{"compound": "Co15Al4 intermetallic", "space_group": "P4/mmm, #123", "method": "WC", "magnetization M [μB per atom]": 1.08}
{"compound": "Fe3Pt2Pd3 intermetallic", "space_group": "P-4m2, #115", "method": "DFT (r2SCAN)", "magnetization M [μB per atom]": 1.42}
{"compound": "Mn3Co2NiPb6 intermetallic", "space_group": "Cmmm, #65", "method": "DFT (PBEsol)", "magnetization M [μB per atom]": 0.53}
{"compound": "Mn2OSe", "space_group": "P-4m2, #115", "system": "+2% biaxial strain in the (001) plane", "method": "mBJ", "magnetization M [μB per atom]": 0.00}
{"compound": "Fe6LuGe3Si3", "space_group": "P-6m2, #187", "system": "spins alternating (0001) planes", "method": "AM05", "magnetization M [μB per atom]": 0.00}
{"compound": "cobalt copper rhodium oxide CoCuRh4O8", "space_group": "F-43m, #216", "method": "DFT (r2SCAN)", "magnetization M [μB per atom]": 0.29}
{"compound": "Co2Cu intermetallic", "space_group": "P-3m1, #164", "system": "+1.5% biaxial strain in the (0001) plane", "method": "DFT (PBEsol)", "magnetization M [μB per atom]": 1.07}
{"compound": "CoMo8Si2Sb4", "space_group": "I-42m, #121", "method": "DFT (PBE)", "magnetization M [μB per atom]": 0.00}
{"compound": "MnKSbO4", "space_group": "R-3, #148", "method": "DFT (r2SCAN)", "magnetization M [μB per atom]": 0.00}
{"compound": "cobalt dichloride (CoCl2)", "system": "2D form", "method": "r2SCAN+rVV10", "magnetization M [μB per atom]": 1.00}
{"compound": "CoAgAl2 intermetallic", "space_group": "P4/mmm, #123", "method": "DFT (PBEsol)", "magnetization M [μB per atom]": 0.13}
{"compound": "lead titanium ruthenium oxide Pb2TiRuO6", "space_group": "Fm-3m, #225", "system": "on the lattice of Ba2TiRuO6", "method": "DFT (PBE)", "magnetization M [μB per atom]": 0.20}
{"compound": "YCo5 intermetallic", "space_group": "P6/mmm, #191", "system": "+2.25% biaxial strain in the (0001) plane, other dimensions held", "expt.": "unstrained YCo5 (P6/mmm): saturation moment per atom 1.333 μB (4 K, saturation magnetisation)", "method": "DFT (PBE)", "magnetization M [μB per atom]": 1.19}
{"compound": "Fe2CoAl intermetallic", "space_group": "P4/mmm, #123", "system": "+4.5% shear strain between [110] and [001]", "method": "DFT (LDA)", "magnetization M [μB per atom]": 1.34}
{"compound": "potassium magnesium chromium fluoride KMgCrF6", "space_group": "Imma, #74", "method": "DFT (r2SCAN)", "magnetization M [μB per atom]": 0.33}
{"compound": "indium chromium fluoride InCrF4", "space_group": "P-43m, #215", "method": "DFT (PBE)", "magnetization M [μB per atom]": 0.50}
{"compound": "L10-ordered iron palladium", "system": "at 1.5 GPa", "expt.": "Fe0.5Pd0.5 (alloy, Fm-3m) at ambient pressure: saturation moment per atom 1.586 μB", "method": "AM05", "magnetization M [μB per atom]": 1.61}
{"compound": "nickel tin oxide Ni4SnO8", "space_group": "R-3m, #166", "method": "PBE+U", "magnetization M [μB per atom]": 0.31}
{"compound": "L12 Fe3Pt", "space_group": "Pm-3m", "expt.": "saturation moment per atom 2.2 μB (Cu3Au (L1_2) type, ordered, extrapolated to 0 K, magnetization)", "method": "DFT (LDA)", "magnetization M [μB per atom]": 1.89}
{"compound": "silver nickel oxide Ag4NiO3", "space_group": "C2/c, #15", "method": "DFT (r2SCAN)", "magnetization M [μB per atom]": 0.00}
{"compound": "tungsten tantalum rhenium sulfide W2TaReS8", "space_group": "P-6m2, #187", "system": "+2% uniaxial strain along [11-20]", "method": "r2SCAN+D3(BJ)", "magnetization M [μB per atom]": 0.05}
{"compound": "Fe2BSb", "space_group": "P2_1, #4", "system": "+2.25% biaxial strain in the (001) plane, other dimensions held", "method": "DFT (r2SCAN)", "magnetization M [μB per atom]": 1.05}
{"compound": "cobalt(II) chromate (CoCrO4)", "space_group": "Cmcm, #63", "method": "DFT (PBEsol)", "magnetization M [μB per atom]": 0.49}
{"compound": "α-chromic oxide", "method": "rev-vdW-DF2", "magnetization M [μB per atom]": 0.00}
{"compound": "tantalum chromium nitride Ta3CrN4", "space_group": "C2/m, #12", "system": "at 10 GPa", "method": "DFT (PBEsol)", "magnetization M [μB per atom]": 0.00}
{"compound": "TiReSe4", "space_group": "P-6m2", "system": "at 1 GPa", "method": "PBE+D3(BJ)", "remark": "doubtful", "magnetization M [μB per atom]": 0.00}
{"compound": "PtNi intermetallic", "space_group": "R-3m, #166", "expt.": "Ni0.5Pt0.5 (alloy, Fm-3m): saturation moment per atom 0.22 μB (average moment per atom)", "method": "DFT (LDA)", "magnetization M [μB per atom]": 0.48}
{"compound": "EuAg5 intermetallic", "space_group": "P6/mmm, #191", "system": "-1% biaxial strain in the (0001) plane", "method": "DFT (PBE)", "magnetization M [μB per atom]": 1.19}
{"compound": "cubic perovskite monostrontium ruthenate", "system": "at 10 GPa", "expt.": "SrRuO3 (orthorhombic perovskite, Pnma) at ambient pressure: saturation moment per atom 0.32 μB (single crystal, magnetization)", "method": "DFT (r2SCAN)", "magnetization M [μB per atom]": 0.41}
{"compound": "iron vanadium oxide FeV2O6", "space_group": "C2/m, #12", "method": "DFT (LDA)", "magnetization M [μB per atom]": 0.44}
{"compound": "CoCu", "space_group": "P3m1", "system": "+1.5% biaxial strain in the (0001) plane", "method": "DFT (PBE)", "magnetization M [μB per atom]": 0.80}
{"compound": "barium manganese iron oxide Ba2MnFeO6", "space_group": "P4/mmm, #123", "system": "-2.4% uniaxial strain along [100], other dimensions held", "method": "DFT (PBEsol)", "magnetization M [μB per atom]": 0.67}